compound, symmetry, case, functional, remark, result, expt.
ordered Ga1.5Al0.5O3, No. 146, "neutral oxygen vacancy (V_O) (site 1 of 2), periodic cell with 40 atoms", r2SCAN, -, calculated width of the largest electronic gap close to E_F 3.363 eV; calculated energy gap between occupied and unoccupied states 3.363 eV, "Ga1.5Al0.5O3 (alloy, monoclinic beta, C2/m): band gap = 5.15 eV (film, XPS energy loss onset)"
Ge3Si3N8, R3, "Ga substituting for Si, 1 in 6", PBE+D3(BJ), doubtful: it includes the strain energy of another functional's geometry, energy of substitution 2.84 eV, -
3C-SiC, F-43m, -, HSE06, -, calculated electronic band gap 2.25 eV, "band gap = 2.2 eV (3C, bulk)"
orthorhombic LaGaO3(001) surface, No. 62, t_film = 11.0 Å, PBEsol, -, specific surface energy 1.25 J/m^2, -
CdO, No. 131, -, r2SCAN, -, electronic DOS in a window of about ±0.4 eV centered on the Fermi energy 0.073 states/eV per atom, -
CaSO4(110) surface, No. 216, t_film = 6.0 Å, PBEsol+D3(BJ), -, E_vac − E_CBM 2.07 eV, -
BiTaS2Se2, No. 8, "2D sheet, 1-layer", PBE+D3(BJ), -, mean nearest-neighbour (NN) spacing 2.575 Å; thickness excluding van der Waals radii 3.496 Å; unit cell dimension a 3.498 Å; lattice parameter b 6.701 Å, -
InGa2Al2Sb5(100) surface, No. 44, t_film = 4.5 Å, PBE+D3, doubtful: it includes the strain energy of another functional's geometry, specific surface energy 0.52 J/m^2, -
ordered Al0.75In0.25N, No. 221, -, PBE, -, calculated electronic band gap 2.09 eV, -
Co2PtPdSi2, P-4m2, "Cu substituting for Co (site 2 of 2), 25% Cu", rSCAN, -, electronic DOS in a window of about ±0.4 eV centered on the Fermi energy 0.308 states/eV per atom, -
Y2Sc6AlInN10, P1, -, LDA, -, direction-averaged hole mass m_h (harmonic mean) 0.512 m_e; ΔE_mix vs. Cm YSc3InN5 and Cm YSc3AlN5 4.837 meV per atom, -
B3 AlP, -, -, LDA, -, volume 20.1 Å^3/atom, -
molybdomenite (PbSeO3), -, "(001)-oriented surface, t_film = 19.2 Å", LDA, "doubtful: the cells may differ in a second way, such as a distortion that only some of them made, so their differences needn't come from the stated change", IP 5.98 eV, -
MgSiN2(11-20) surface, No. 156, t_film = 6.2 Å, r2SCAN, -, calculated minimum direct band gap 2.298 eV, "MgSiN2 (Pna21): smallest direct gap = 6.35 eV (film, optical transmittance)"
Cd2SSe, P3m1, "I substituting for Se (site 2 of 3), 11.1% I", WC, -, calculated width of the largest electronic gap close to E_F 0.754 eV; calculated energy gap between occupied and unoccupied states 0.000 eV, -
TiTaGe2Si2, C2, -, PET-OMAD-S (machine-learned potential), -, volume 14.9 Å^3/atom, -
GaVC2(11-20) surface, No. 186, t_film = 5.0 Å, PBEsol, -, IP 4.54 eV, -
CoTe(10-10) surface, No. 194, t_film = 6.7 Å, PET-OMat-S (machine-learned potential), -, specific surface energy 0.48 J/m^2, -
ordered Mg0.5Zn0.5O, No. 8, -, HSE06@PBE, -, calculated minimum direct band gap 3.712 eV, "Mg0.5Zn0.5O (alloy, P63mc): band gap = 4.5 eV (film)"
ordered Si0.5Ge0.5O2(110) surface, No. 20, t_film = 15.0 Å, PBEsol, -, vertical distance between the film's topmost and bottommost nuclei 13.83 Å; shortest interatomic distance d_min 1.613 Å, -
theta-Al2O3, C2/m, "(001) surface, 21.7 Å film", SevenNet-l3i5+D3(BJ) (machine-learned potential), -, specific surface energy 1.79 J/m^2, Al2O3 (phase not stated): mean surface energy = 0.905 J/m² (polycrystal)
TaWC2, No. 12, -, PBEsol, -, unit cell dimension a 10.30 Å; lattice parameter b 3.102 Å; c-axis lattice parameter 5.407 Å; mass per unit volume 15.18 g/cc; mean nearest-neighbour (NN) spacing 2.154 Å; angle β between the conventional lattice vectors a and c 100.2 deg, -
TiGeSi(001) surface, No. 15, t_film = 8.6 Å, PBEsol, -, mean nearest-neighbour (NN) spacing 2.540 Å; vertical distance between the film's topmost and bottommost nuclei 6.844 Å; shortest interatomic distance d_min 2.458 Å, -
In2GaAl3SbAs5, No. 8, -, PET-OMat-S (machine-learned potential), -, bulk modulus 55 GPa, -